Zn2SSe in No. 160
functional: HSE06@PBE
calculated band gap: 2.38 eV

TaO2 in I41/amd, (110) surface, 7.1 Å film
functional: rev-vdW-DF2
calculated band gap: 0.00 eV
observed: TaO2 (P42/mnm): band gap 0.3 eV (film, spectroscopic ellipsometry)

cinnabar-type HgSe in No. 152, (10-10)-oriented surface, 13.5 Å slab
functional: HSE06
calculated band gap: 1.62 eV
observed: bulk HgSe (F-43m): band gap 0.0 eV (zero-gap material)

CdCl2 in No. 166, two-dimensional crystal, 3 ML
functional: HSE06+D3(BJ)
calculated band gap: 5.10 eV
observed: bulk CdCl2 (R-3m): band gap 6.4 eV (single crystal, near-normal-incidence reflectance)